Simulation summary

α-CsSnI3 (Pm-3m); PET-OMAD-S (machine-learned potential); volume: 45.8 Å³/atom [lab value: CsSnI3 (Pnma): volume = 43.59 Å³/atom (300 K, diffraction)]
γ-GaSe (R3m), sheet, 2 layers; r²SCAN+D3(BJ); ionization potential: 5.76 eV [lab value: GaSe (P-6m2): ionisation energy = 5.4 eV (ultraviolet photoemission in ultrahigh vacuum)]
zinc-blende AlAs (F-43m), (110) surface, 6.1 Å film; HSE06@PBE; computed band gap: 0.98 eV [lab value: bulk AlAs (cubic, F-43m): band gap = 2.16 eV (indirect)]
BaSrHf2O6(1 0 0) slab (I-42m, no. 121), 11.6 Å slab; MACE-MPA-0 (machine-learned potential); surface energy: 1.16 J/m2